DFT results

Formula, Symmetry, expt., Method, Result
CoNiAs2, Pnnm, -, PET-OMat-S (machine-learned potential), GH 55.59 GPa; Young's modulus (Voigt–Reuss–Hill average) 147.6 GPa
BiSb3Te6, Pm, "BiSb3Te6 (alloy, R-3m): Poisson's ratio 0.28 (ultrasonic pulse-echo); Bi0.5Sb1.5Te3 (alloy, R-3m): shear modulus 21.1 GPa (initial sample before powdering, 4 mass% excess Te, ultrasonic), Young's modulus 42 GPa (polycrystal, hot pressed, PEM)", MACE-MPA-0+D3(BJ) (machine-learned potential), GH 17.67 GPa; Young's modulus (Voigt–Reuss–Hill average) 45.82 GPa; ν (Hill average) 0.297
TaN, I41md, "TaN (ε, P-62m): Young's modulus 575.65 GPa (293 K)", DFT-PBE, GH 252.6 GPa; Young's modulus (Voigt–Reuss–Hill average) 606.0 GPa; single-crystal elastic constant C11 731.1 GPa; single-crystal elastic constant C12 156.1 GPa; single-crystal elastic constant C13 148.1 GPa; single-crystal elastic constant C33 661.3 GPa
InGaSe2, R3m, -, PET-MAD-S 1.6+D3(BJ) (machine-learned potential), GH 18.12 GPa; Young's modulus (Voigt–Reuss–Hill average) 45.63 GPa; single-crystal elastic constant C11 82.22 GPa; single-crystal elastic constant C12 23.71 GPa; single-crystal elastic constant C13 11.76 GPa; single-crystal elastic constant C33 43.07 GPa